DFT results

Au2Bi2O2SSe (Imma)
functional: BLYP
remark: doubtful: it includes the strain energy of another functional's geometry
alloy formation enthalpy from the Cmme parent compounds AuBiOS and AuBiOSe: 5.197 meV atom⁻¹

Hf2RuSi2 (C2/m)
functional: r²SCAN
cell volume per atom: 16.4 Å^3/atom

CN2Ti2V (I4/mmm), point defect Va_C[0], 30-atom cell
functional: GGA-PBEsol
D(E) averaged from about 0.4 eV below to about 0.4 eV above E_F: 0.442 states/eV per atom

ordered PbSi1.5Ge2.5 (Imm2)
functional: HSE
remark: doubtful: it includes the strain energy of another functional's geometry
formation energy per atom: 0.18 eV atom⁻¹

rhombohedral potassium lead mercury chloride K2PbHgCl6 (No. 146), Rb substitutional on K (site 2 of 2), 1 in every 6 substituted
functional: DFT-LDA
remark: doubtful: it includes the strain energy of another functional's geometry
ΔE_sub: -0.05 eV

Bi3K6Na6Sb (Cm)
functional: SG4
remark: doubtful: it includes the strain energy of another functional's geometry
formation energy per atom: -0.34 eV atom⁻¹

Al4Co3Rh (P4/mmm), point defect Ni_Rh, 1 in 4
functional: r²SCAN
remark: doubtful
ΔE_sub: 0.60 eV

AgO2Pt (C2/m)
functional: r²SCAN
cell volume per atom: 13.2 Å^3/atom

PtV2Se6 (C2/m), neutral V interstitial, 27-atom cell
functional: PBEsol+DMFT
largest persistent d-electron local moment in the paramagnet: 2.203 Bohr magnetons
instantaneous d-shell moment (maximum over sites): 2.589 Bohr magnetons

GaN4PZn2(100) slab (I-4), 6.7 Å film
functional: r²SCAN
remark: doubtful: the cell's symmetry or starting geometry may have kept it from a lower structure
theoretical VBM–CBM gap: 0.45 eV

NbRhPt3 (Cmcm)
functional: optB86b-vdW
remark: doubtful: it includes the strain energy of another functional's geometry
formation energy per atom: -0.56 eV atom⁻¹

AlCu3In4Ni2 (Cm)
functional: HSE
D(E) averaged from about 0.4 eV below to about 0.4 eV above E_F: 0.248 states/eV per atom

CrRh2(010) slab (Cmcm), 6.8 Å film
functional: GGA-PBEsol
work function φ: 5.10 eV

Ag7Au3Sn (P3m1), point defect Sn_i[0], 33-atom cell, from the pure elements
functional: GGA-PBEsol
remark: doubtful: the cells may differ in a second way, such as a distortion that only some of them made, so their differences needn't come from the stated change
defect formation enthalpy ΔH_f: -0.95 eV

Ga2SSeTe (Cm), point defect P_S, 1 in 6
functional: HSE
ΔE_sub: 1.71 eV

I6InY, point defect v_I[0] in a sheet, 32-atom cell
functional: GGA-PBEsol
electron affinity (EA): 4.79 eV

Al2Co3Nb (P4/mmm), point defect Ge_Al, 1 in 8
functional: r²SCAN+rVV10
D(E) averaged from about 0.4 eV below to about 0.4 eV above E_F: 0.469 states/eV per atom

ordered Cd0.25Zn0.75O (I-42m)
functional: HSE
theoretical largest energy gap near the Fermi level: 1.885 eV
theoretical E_LUMO − E_HOMO: 1.885 eV
measured: Cd0.25Zn0.75O (alloy, P63mc): band gap = 2.46 eV (film, near-band-edge luminescence)

Fe4Ga3V (I4/mmm), point defect Va_Ga[0] (site 2 of 2), 32-atom cell, from the pure elements
functional: SevenNet-0 (machine-learned potential)
defect formation enthalpy ΔH_f: 1.79 eV

S4VW (P-3m1)
functional: r²SCAN+D3(BJ)
D(E) averaged from about 0.4 eV below to about 0.4 eV above E_F: 0.158 states/eV per atom
spin polarization near the Fermi level: -53.03 %
largest local magnetic moment (spin contribution): 0.951 Bohr magnetons

Ag3Pt, (010) thin film, about 8 Å thick ({110} on the underlying cubic axes), with Cu for the outermost Ag
functional: HISS
work function φ: 4.65 eV

Co7Ti6 (R-3m)
functional: GGA-PBEsol
D(E) averaged from about 0.4 eV below to about 0.4 eV above E_F: 1.339 states/eV per atom
spin polarization near the Fermi level: -7.06 %
isotropic shear modulus μ (Hill approximation): 83.89 GPa
Young's modulus E in the Hill approximation: 220.0 GPa
C11: 333.6 GPa
C12: 121.6 GPa

AcLaRb2S4 (P2/m), point defect As_S (next to 2 Ac, 1 La and 3 Rb), 1 in 16
functional: r²SCAN
theoretical largest energy gap near the Fermi level: 1.644 eV
theoretical E_LUMO − E_HOMO: 0.544 eV

lacunar spinel GaSe8V4(001) slab (F-43m), 10.0 Å film
functional: r²SCAN
remark: doubtful: the cells may differ in a second way, such as a distortion that only some of them made, so their differences needn't come from the stated change
theoretical VBM–CBM gap: 0.47 eV
measured: bulk GaSe8V4 (cubic lacunar spinel, F-43m): band gap = 0.17 eV (single crystal, 300 K, infrared reflectivity)